Computed values

Formula; Space group; System; Theory; Result; lab value
B2 Cr2 O5; Cmmm; -; r2SCAN+U; "max. atomic moment 3.04 μB; μ0M 0.00 T; energy gain of the FM state over the most stable alternative spin configuration -84.8 meV per magnetic atom"; -
manganese chloride (MnCl2); Pnma; -; r2SCAN+U+rVV10; net magnetic moment μ 0.00 Bohr magnetons per atom; -
Ir1 Pd1 Se2; P4_2/m; -; DFT (r2SCAN); "shear modulus 31 GPa; Young's modulus of elasticity 84 GPa"; -
full-Heusler Ba2AuSb; -; -; r2SCAN+rVV10; net magnetic moment μ 0.00 Bohr magnetons per atom; -
Be3OF4; Amm2; -; DFT (r2SCAN); "ε∞ 2.04; lowest optical phonon frequency at Γ 110 1/cm; wavenumber of the highest vibrational mode at the Brillouin zone center with TO–LO splitting 1024 1/cm"; -
Bi1 Hg2 S4 Tl1; P2/c; -; r2SCAN+rVV10; "density 7.58 g/cm3; decomposition energy (negative if stable) 50 meV/atom; energy of cohesion 2.66 eV per atom"; -
O12 Os2 Sr3 Tc2; Pm; -; DFT (r2SCAN); ΔHf -2.04 eV per atom; -
Br3 H1 I2 W2; Ama2; -; r2SCAN+U+rVV10; "density 5.68 g/cm3; decomposition energy (negative if stable) 97 meV/atom"; -
O3 S1 Si2; C2; -; rev-vdW-DF2; V/N 16.3 Å^3/atom; -
Ra5Ni5F29; P1; -; r2SCAN+U; "density 5.85 g/cm3; decomposition energy (negative if stable) 18 meV/atom"; -
CaNi2Zn3; P6/mmm; -; DFT-PBE; "density 6.13 g/cm3; decomposition energy (negative if stable) 17 meV/atom; energy of cohesion 2.76 eV per atom; DOS at the Fermi level 0.49 per eV per atom"; -
Rb2 Te2; Pbam; -; DD-r2SCANH with spin-orbit coupling; calculated bandgap energy 2.07 eV; -
LuPdIn; P-62m; no spin; DFT (r2SCAN); ΔHf -0.86 eV per atom; -
F6 Mo1 Na1 Tl2; Fm-3m; -; r2SCAN+U; V/N 16.0 Å^3/atom; volume 16.17 Å³/atom (diffraction)
As12 Ni16 Y5 Zr3; P-62m; -; DFT (r2SCAN); V/N 15.1 Å^3/atom; -
Bi1 O6 Ra2 Y1; Fm-3m; -; DFT (r2SCAN); ΔHf -2.62 eV per atom; -
RbEuBi; P4/nmm; U: 5, valence: 2; r2SCAN+U, with Eu²⁺ and U = 5 eV; "position of the highest occupied 4f level (r2SCAN+U) -1.2 eV; position of the lowest unoccupied 4f level (r2SCAN+U) 9.3 eV"; -
Cd1 F4 V1; P2/c; -; DFT (r2SCAN); net magnetic moment μ 0.00 Bohr magnetons per atom; -
MgSO3·5H2O; P1; -; DFT (r2SCAN); ΔHf -1.28 eV per atom; -
Re3 Ru1 Y2; Cmcm; -; DFT (r2SCAN); ΔHf -0.24 eV per atom; -
H7 P3 Si4; P31m; -; DFT (r2SCAN); calculated bandgap energy 2.85 eV; -
Cu2O(SeO3); C2/m; -; DFT (r2SCAN); "density 4.39 g/cm3; decomposition energy (negative if stable) 65 meV/atom; energy of cohesion 3.82 eV per atom"; -
Sc3Al2N4; P-3m1; -; DFT (r2SCAN); bulk modulus B 184 GPa; -
Zn2P2S6; R-3; -; r2SCANh; V/N 20.8 Å^3/atom; -
antimony telluroiodide (SbTeI); C2/m; -; r2SCAN+rVV10; net magnetic moment μ 0.00 Bohr magnetons per atom; -
LiZnN; F-43m; -; DFT (r2SCAN); "density 4.96 g/cm3; decomposition energy (negative if stable) -94 meV/atom"; density 4.61 g/cm³ (antifluorite type)
Fe5 Na2 O7; C2; -; DFT (r2SCAN); calculated bandgap energy 0.47 eV; -
NaOCN; Pmn21; -; DFT (r2SCAN); electronic dielectric permittivity εel (r2SCAN meta-GGA) 2.21; -
Ac2NiPdO6; R-3; -; r2SCAN+rVV10; calculated smallest direct gap 1.23 eV; -
Ag1 In1 S4 Sn1; Imma; -; r2SCAN+rVV10; net magnetic moment μ 0.00 Bohr magnetons per atom; -
Ta2V3B4; Immm; -; DFT (r2SCAN); V/N 10.6 Å^3/atom; -
Ba1 Cu1 S3 Ti1; Cmcm; -; DFT (r2SCAN); bulk modulus B 68 GPa; -